According to DFT-r2SCAN, RbMgRhCl₆ (rubidium magnesium rhodium chloride) [No. 149] has a calculated widest gap in the density of states around E_F of 2.264 eV and a calculated HOMO-LUMO gap of 2.264 eV.
At the evGW0@PBEsol level, a Zn substitutional on Hg (Zn_Hg) in Cd₂HgS₃ (cadmium mercury sulfide) [No. 9] (1/6 substitution) shows a calculated widest gap in the density of states around E_F of 1.106 eV and a calculated HOMO-LUMO gap of 1.106 eV.
According to DFT-PBEsol, a Si substitutional on B (Si_B) (site 2 of 2) in AlB₂N₃ [No. 115] (12.5% Si doping) has a calculated widest gap in the density of states around E_F of 2.462 eV and a calculated HOMO-LUMO gap of 0.000 eV.
According to HISS, CaY₂SnO₆ (calcium yttrium tin oxide) [No. 146] has a calculated widest gap in the density of states around E_F of 6.398 eV and a calculated HOMO-LUMO gap of 6.398 eV.
At the r²SCAN+SOC level, InGa3AlP5 [P1] shows a calculated widest gap in the density of states around E_F of 1.747 eV and a calculated HOMO-LUMO gap of 1.747 eV.
At the DFT-HSE06 level, cubic perovskite TaKO₃ shows a calculated widest gap in the density of states around E_F of 3.493 eV and a calculated HOMO-LUMO gap of 3.493 eV. Experimentally, it has a band gap of 3.5 eV (perovskite, approximate).
According to DFT-HSE06, Cu₃GaAl₂Se₆ (copper gallium aluminum selenide) [No. 5] has a calculated widest gap in the density of states around E_F of 1.934 eV and a calculated HOMO-LUMO gap of 1.934 eV.
At the DFT-HSE06 level, In5AlP5As [Cm] shows a calculated widest gap in the density of states around E_F of 1.504 eV and a calculated HOMO-LUMO gap of 1.504 eV.
According to DFT-HSE06, a B substitutional on O (B_O) in pyrite-type MgO₂ (12.5% B doping) has a calculated widest gap in the density of states around E_F of 2.041 eV, a calculated HOMO-LUMO gap of 2.041 eV, a net spin magnetization integrated over the cell of 1 μB and a maximum local spin moment of 0.288 μB. Measurements on MgO2 (Pa-3) find an optical gap of 4.41 eV (nanostructure, UV-Vis absorption).
At the r²SCAN+D3(BJ)-ATM level, a Ca substitutional on Cu (Ca_Cu) in chalcopyrite InCuS₂ (1/8 substitution) shows a calculated widest gap in the density of states around E_F of 0.332 eV and a calculated HOMO-LUMO gap of 0.000 eV. Experimentally, undoped InCuS2 (tetragonal, I-42d) has a band gap of 1.5 eV (direct).
At the r²SCANh level, Ga₇Te₁₀ (gallium telluride) [No. 155] shows a calculated widest gap in the density of states around E_F of 1.689 eV and a calculated HOMO-LUMO gap of 1.689 eV.
At the evGW0@r²SCAN level, a Cu substitutional on Mg (Cu_Mg) (site 3 of 3) in Mg₃Cd₂Zn₂O₇ (magnesium cadmium zinc oxide) [No. 8] (1/9 substitution) shows a calculated widest gap in the density of states around E_F of 1.629 eV and a calculated HOMO-LUMO gap of 1.629 eV.
According to DFT-HSE06, a C substitutional on N (C_N) (site 5 of 8) in ZnN₆ (zinc nitride) [No. 1] (1/24 substitution) has a calculated widest gap in the density of states around E_F of 2.541 eV, a calculated HOMO-LUMO gap of 2.183 eV, a net spin magnetization integrated over the cell of 1 μB and a maximum local spin moment of 0.307 μB.
At the DFT-PBEsol level, a neutral vacancy on the Zn sublattice (V_Zn) (site 4 of 6) in MgZn₆O₇ (magnesium zinc oxide) [No. 8] (28-atom host supercell) (remark: doubtful: the moment doesn't fit the electron count, so bands are partly filled on this k-mesh) shows a calculated widest gap in the density of states around E_F of 1.115 eV and a calculated HOMO-LUMO gap of 0.000 eV.
At the DFT-HSE06 level, O substituting for P (site 4 of 7) in In4Al3P7 [R3m] (1 in 21) shows a calculated widest gap in the density of states around E_F of 0.388 eV and a calculated HOMO-LUMO gap of 0.000 eV.
At the DFT-r2SCAN level, a neutral Fe interstitial (Feᵢ) in YFe₂O₄ (yttrium iron oxide) [No. 12] (28-atom host supercell) shows a calculated widest gap in the density of states around E_F of 0.306 eV and a calculated HOMO-LUMO gap of 0.306 eV.